Computed values

## H2NiO2 (#164)
rev-vdW-DF2 results
V/N: 7.6 Å^3/atom
experiment: volume 7.80 Å³/atom (293 K, diffraction)

## ordered Ge0.25Si0.75 (#12), at 3 GPa
r2SCAN results
V/N: 20.1 Å^3/atom

## SnPtS4 (#10)
r2SCAN+rVV10 results
V/N: 20.9 Å^3/atom

## TiMo6Al (#200), -1.5% uniaxial deformation along [111]
EAM (force field) results
V/N: 16.3 Å^3/atom

## Bi2ScAlO6 (#123)
r2SCAN results
V/N: 11.9 Å^3/atom

## gallium(III) arsenide
revPBE results
V/N: 24.5 Å^3/atom
experiment: volume 22.59 Å³/atom (diffraction)

## TiV3O6 (#160)
PBE results
V/N: 19.9 Å^3/atom

## rhombohedral perovskite lanthanum gallium oxide
PET-OMat-S (machine-learned potential) results
V/N: 12.2 Å^3/atom
experiment: volume 11.91 Å³/atom (diffraction)

## Mg3HgSTe3 (Pmm2), -0.5% uniaxial strain along [100]
PBEsol results
V/N: 30.8 Å^3/atom

## Zn8S5Se3 (P3m1), -2% biaxial strain in the (0001) plane
PET-MAD-S 1.6 (machine-learned potential) results
V/N: 20.2 Å^3/atom

## TiSnSe4 (#74)
PET-MAD-S 1.6 (machine-learned potential) results
V/N: 24.9 Å^3/atom

## CaBi2 (#63)
r2SCAN results
V/N: 31.2 Å^3/atom
experiment: volume 30.82 Å³/atom (diffraction)

## Ru4Ir3 (#156), +0.75% uniaxial deformation along [11-20]
PBEsol results
V/N: 13.7 Å^3/atom

## Ba2CdGeO5 (#25), at 6 GPa
revPBE results
V/N: 16.6 Å^3/atom

## TiNbGe2Si2 (#22), -2% uniaxial deformation along [010]
PBE results
V/N: 15.2 Å^3/atom

## GaBAsSb (#160)
PBE+D3(BJ) results
V/N: 20.6 Å^3/atom

## mercuric telluride (#216)
PBE+D3(BJ) results
V/N: 35.0 Å^3/atom
experiment: volume 33.85 Å³/atom (diffraction)

## HgZn5Te6 (#6)
PBEsol results
V/N: 29.0 Å^3/atom

## GaAlNSb (#6)
PET-OMat-S (machine-learned potential) results
V/N: 18.7 Å^3/atom

## wurtzite AlSb (P63mc)
r2SCAN+D3(BJ) results
V/N: 29.0 Å^3/atom
experiment: AlSb (F-43m): volume 28.86 Å³/atom (diffraction)

## AuNi2Sn (#225)
SevenNet-l3i5 (machine-learned potential) results
V/N: 14.9 Å^3/atom

## cubic perovskite barium tin oxide, -0.5% uniaxial deformation along [111]
PBEsol results
V/N: 14.0 Å^3/atom
experiment: unstrained BaSnO3 (Pm-3m): volume 13.87 Å³/atom (diffraction)

## HfZr2SnO8 (I-4)
MACE-MPA-0+D3(BJ) (machine-learned potential) results
V/N: 11.5 Å^3/atom

## β-LiAl (Fd-3m)
PET-OMAD-S (machine-learned potential) results
V/N: 15.8 Å^3/atom

## Co3Ni2Si10 (C2/m), -1% uniaxial strain along [001]
PBEsol results
V/N: 12.5 Å^3/atom

## Sn2Ge3SiN8 (#6), +1% biaxial strain parallel to (001)
PBE results
V/N: 13.8 Å^3/atom

## Zn2CuGeO4 (#160)
r2SCAN results
V/N: 12.1 Å^3/atom

## V2AlC MAX phase (P63/mmc), +1% uniaxial strain along [0001]
PET-OMat-S (machine-learned potential) results
V/N: 12.1 Å^3/atom

## NaFe4Sb12 skutterudite
SevenNet-l3i5 (machine-learned potential) results
V/N: 22.9 Å^3/atom

## willemite-II trisilicon tetranitride (#220)
AM05 results
V/N: 9.7 Å^3/atom
experiment: Si3N4 (P63/m): volume 10.40 Å³/atom (295 K, diffraction)

## rock-salt lead(II) telluride, -1% uniaxial deformation along [001]
GFN1-xTB (tight binding) results
V/N: 29.8 Å^3/atom
experiment: unstrained PbTe (Fm-3m): volume 33.61 Å³/atom (298 K, diffraction)

## ordered Mg0.75Zn0.25O (#221), +2.4% uniaxial deformation along [111]
LDA+U results
V/N: 9.3 Å^3/atom